DFT results

Rb2TiTeSeS [C2/m] / r2SCAN+rVV10 / volume 35.2 Å³/atom
ScPd6Zn5 [Cmmm] / DFT-r2SCAN / volume 14.5 Å³/atom
barium aluminum fluoride (Ba₃Al₂F₁₂) [No. 58] / DFT-r2SCAN / volume 14.0 Å³/atom [expt.: volume = 14.05 Å³/atom (diffraction)]
Pd-Au-In compound Pd₂Au₃In₂ [No. 12] / DFT-r2SCAN / volume 17.6 Å³/atom
titanium niobium zinc carbide (Ti₂Nb₄Zn₃C₃) [No. 15] / DFT-r2SCAN / volume 14.2 Å³/atom
C₈H₈BrClO [No. 14] / r2SCAN+rVV10 / volume 11.1 Å³/atom
Hg3Tl [Pm-3m] / DFT-r2SCAN / volume 27.3 Å³/atom [expt.: volume = 24.72 Å³/atom (diffraction)]
chromium nickel antimonide (CrNi₁₄Sb) [No. 123] / DFT-r2SCAN / volume 11.2 Å³/atom
SrMg9Cu3 [C2/m] / DFT-r2SCAN / volume 20.7 Å³/atom
calcium europium telluride (CaEu₂Te₃) [No. 164] / r2SCAN+rVV10 / volume 33.7 Å³/atom
Sc-Ni compound ScNi [No. 221] / DFT-r2SCAN / volume 15.6 Å³/atom [expt.: volume = 15.94 Å³/atom (diffraction)]
C₁₈H₄₈GeSi₄ [No. 146] / r2SCAN+rVV10 / volume 8.8 Å³/atom
YAuS2 [Pnma] / DFT-r2SCAN / volume 24.0 Å³/atom
Mg7Rh [R-3m] / DFT-r2SCAN / volume 19.6 Å³/atom
Nb-Cr-Fe compound NbCrFe [No. 38] / DFT-r2SCAN / volume 13.7 Å³/atom
La₆AsP₃Se₂ [No. 12] / r2SCAN+rVV10 / volume 28.1 Å³/atom
Ca-Ni-Al compound CaNi₆Al₁₂ [No. 166] / DFT-r2SCAN / volume 15.0 Å³/atom
Pa₂SBr₂ [No. 166] / r2SCAN+rVV10 / volume 26.5 Å³/atom
La-Ir-Pt-Al compound La₂Ir₃PtAl₄ [No. 115] / DFT-r2SCAN / volume 19.0 Å³/atom
Y2Ga3Sn3 [Pmmm] / DFT-r2SCAN / volume 22.6 Å³/atom
RbCrVI6 [P312] / r2SCAN+U+rVV10 / volume 40.3 Å³/atom
cesium silver scandium chloride (Cs₃Ag₂ScCl₈) [No. 164] / r2SCAN+rVV10 / volume 31.5 Å³/atom
calcium manganese plutonium oxide (Ca₂MnPuO₆) [No. 148] / r2SCAN+U / volume 12.6 Å³/atom
potassium neptunium fluoride (K₅Np₂F₁₂) [No. 12] / DFT-r2SCAN / volume 18.8 Å³/atom